* Pd₂Pt₂In(010) surface in C2/c: DFT (r2SCAN) electron work function 5.07 eV
* CsTe₃I in C2/m: DFT (r2SCAN) density ρ 4.41 g/cc, energy relative to competing phases 67 meV per atom, energy of cohesion 2.40 eV/atom
* Co₅Ga₈(221) surface in P4/mmm: DFT (r2SCAN) surface energy γ 1.50 J/m^2
* CsCoO₂ in P2₁2₁2₁: hybrid DFT (HSE06) maximum local moment m_max 2.77 μ_B, saturation magnetisation μ_0M_s 0.00 T, ferromagnetic stabilization energy relative to the lowest competing magnetic order -229 meV per magnetic atom; vs expt.: CsCoO2 (Cmce): ordered moment = 2.628 μB (for Co, 300 K, neutron powder diffraction)
* Sr₂YCoO₅ in Pbcm: r2SCAN+U density ρ 5.35 g/cc, energy relative to competing phases 58 meV per atom
* CoNiGaAs in Pmn2₁: DFT (r2SCAN) density ρ 8.24 g/cc, energy relative to competing phases 61 meV per atom, energy of cohesion 4.02 eV/atom, Fermi-level density of states 0.25 per eV per atom
* LiCo₂Rh in P3m1: DFT (r2SCAN) ΔHf -0.04 eV/atom
* L12 NiPt3 in Pm-3m: DFT (r2SCAN) density ρ 18.73 g/cc, energy relative to competing phases 13 meV per atom, energy of cohesion 5.51 eV/atom, Fermi-level density of states 1.30 per eV per atom
* Hf2TiN in Immm, (001) surface: DFT (r2SCAN) surface energy γ 2.29 J/m^2
* SnGe in Pmma: DFT (r2SCAN) ΔHf 0.07 eV/atom
* Rb4Ti2NH2OF15 in P1: DFT (r2SCAN) compression modulus 18 GPa
* Co₂Ni in Fd3̄m, j: 0.0, double counting: fixed, bands: pbesol, kelvin: 600: PBEsol+DMFT at 600 K with J = 0 eV and a fixed double counting magnetic-ion contribution to the states at the poorer edge of the DMFT gap (0 if there is no gap or a wide band sets it) 0.00 %